## InAlPSb (space group Pmm2, No. 25), -2% axial strain in the [001] direction
GW (G0W0@LDA) results
theoretical minimum direct energy gap: 0.595 eV

## tetragonal CaTiO₃, -3% axial strain in the [110] direction
PBE results
theoretical minimum direct energy gap: 2.245 eV
experiment: unstrained CaTiO3 (orthorhombic perovskite, Pnma): smallest direct gap 3.5 eV (Gamma-Gamma, approximate)

## cubic perovskite YAlO₃, pressurized to 2 GPa
HSE06@PBE results
theoretical minimum direct energy gap: 5.389 eV

## Ruddlesden-Popper Sr₂SnO₄ (space group I4/mmm, No. 139), biaxially strained by -0.8% in the (110) plane
HSE06@PBE results
theoretical minimum direct energy gap: 4.960 eV
experiment: unstrained Sr2SnO4 (Cmce): optical gap 4.6 eV (roughly, at an unstated temperature, by optical absorption)

## B4 ZnO
PBE+D3 results
theoretical minimum direct energy gap: 0.726 eV
experiment: band gap 3.4 eV (wurtzite, 300 K)

## MgSn2O3 (space group P4/nmm)
PBE results
theoretical minimum direct energy gap: 1.613 eV

## SnSe (space group Cmcm, No. 63), -0.5% axial strain in the [100] direction
r²SCAN results
theoretical minimum direct energy gap: 0.708 eV
experiment: unstrained SnSe (Pnma): smallest direct gap 1.3 eV

## Rb₂Cs₂PCl (space group R-3m, No. 166)
PBE+D3(BJ) results
remark: doubtful: the gap is so narrow that the bands may be crossed or inverted
theoretical minimum direct energy gap: 0.372 eV

## WMoTe₄ (space group P-6m2, No. 187), biaxially strained by +1% in the (0001) plane
GW (G0W0@PBE) results
theoretical minimum direct energy gap: 1.252 eV

## InGa₂AlO₆ (space group R3, No. 146), +3% axial strain in the [1-100] direction
PBE0@PBE results
theoretical minimum direct energy gap: 5.027 eV

## SnO₂ (space group P4₂/nmc, No. 137)
LDA results
theoretical minimum direct energy gap: 0.967 eV
experiment: SnO2 (P42/mnm): band gap 3.5 eV (approximate)

## Sc₂GeSiO₇ (space group Cm, No. 8), biaxially strained by +0.8% in the (001) plane
LDA results
theoretical minimum direct energy gap: 4.485 eV